Computed values

ordered Sn0.5Si0.5O2 [Pnc2, orthorhombic]
functional: rigid-ion Morse (force field)
volume per atom: 10.5 Å3/atom

sphalerite (zinc sulfide), under biaxial strain of +3% in the (001) plane
functional: PET-OMat-S (machine-learned potential)
volume per atom: 20.7 Å3/atom
experimental value: unstrained ZnS (F-43m): volume = 19.84 Å³/atom (diffraction)

Al6P5As [P-4m2, tetragonal], under 1 GPa
functional: PBEsol
volume per atom: 20.6 Å3/atom

Ni5CoFe2 [Pmmm, orthorhombic], under biaxial strain of -1.6% in the (100) plane
functional: PBEsol
volume per atom: 10.4 Å3/atom

SbInSe2Te [R3m]
functional: PBE+D3(BJ)
volume per atom: 27.5 Å3/atom

CdZnO2 [Cmmm]
functional: PBE
volume per atom: 15.3 Å3/atom

ordered MgSe0.25Te0.75 [P3m1, trigonal], under biaxial strain of -0.75% in the (0001) plane
functional: PBE
volume per atom: 32.2 Å3/atom

ZrAu [Pm-3m]
functional: PBEsol
volume per atom: 19.4 Å3/atom